1. Cu2ZnSnSe4 (space group I-42m), [110]–[001] shear strain: +4.5%: HSE06 calculated min. direct gap 0.563 eV [experimental value: unstrained Cu2ZnSnSe4 (kesterite, I-4): band gap 1.0 eV (approximate value)]
2. CsKI2O6 (space group Pm), -0.75% biaxial strain in the (001) plane: DD-RSH-CAM calculated min. direct gap 5.640 eV
3. CS2 (space group Pbcn), under 2 GPa: HSE06+D3 calculated min. direct gap 3.573 eV, relative enthalpy ΔH vs. the P42/mnm polymorph -9.56 meV per atom
4. Mg3Zn3Se5Te (space group P3m1): TASK calculated min. direct gap 2.238 eV
5. K2MgIBr3 (space group Immm), under 1.5 GPa: r²SCAN calculated min. direct gap 4.618 eV
6. Sn4GeSi3 (space group Amm2): r²SCAN calculated min. direct gap 0.225 eV
7. scheelite-type CaMoO4 (space group I41/a), at 8 GPa: PBEsol calculated min. direct gap 3.309 eV [experimental value: CaMoO4 (tetragonal scheelite, I41/a) at ambient pressure: band gap 4.5 eV (single crystal, optical absorption)]
8. BeMg3S4 (space group I-42m): HSE03 calculated min. direct gap 4.310 eV, directionally averaged hole effective mass (harmonic mean) 0.640 m_0
9. fluorite TiO2 (space group Fm-3m): LDA+U calculated min. direct gap 1.816 eV [experimental value: TiO2 (anatase, I41/amd): smallest direct gap 3.5 eV]
10. Pb4HgSeTe4 (space group I4/mmm): B3LYP calculated min. direct gap 1.681 eV, median photon energy hν for optical transitions 2.890 eV
11. alpha-AgGaO2 (space group R-3m), [0001] axis strained by +1.6%, remaining dimensions unchanged: LAK calculated min. direct gap 2.079 eV [experimental value: unstrained AgGaO2 (β, cristobalite structure, Pna21): band gap 2.18 eV]
12. InSc4N5 (space group I4/m), -1.5% biaxial strain in the (001) plane: r²SCAN calculated min. direct gap 1.755 eV